Simulation summary

r2SCAN meta-GGA run on AuScS2 [R-3m] finished: mean atomic volume = 22.8 Å³ per atom
r²SCAN+rVV10 run on elpasolite K2NaAlH6 finished: mean atomic volume = 12.8 Å³ per atom
r2SCAN meta-GGA run on gamma-TeO2 finished: mean atomic volume = 15.9 Å³ per atom; vs measured: volume = 15.23 Å³/atom (diffraction)
r²SCAN+rVV10 run on ZrNF [P2_1/c] finished: mean atomic volume = 12.6 Å³ per atom